| Compound | Space group | Theory | Volume after relaxation with a machine learning potential [Å^3/atom] | Formation energy ΔEf with structures relaxed and evaluated by a machine-learned interatomic potential [eV atom⁻¹] | ML-potential decomposition energy (negative if stable, all structures relaxed with the same potential) [meV/atom] | experimental value |
|---|---|---|---|---|---|---|
| bismuth trioxide | Cm | the learned potential PET-MAD, at its own relaxed structure and not DFT's | 20.26 | -1.167 | 117 | Bi2O3 (P-421c): volume 16.88 Å³/atom (diffraction); Bi2O3 (monoclinic, P21/c): formation enthalpy -574 kJ/mol (298 K) |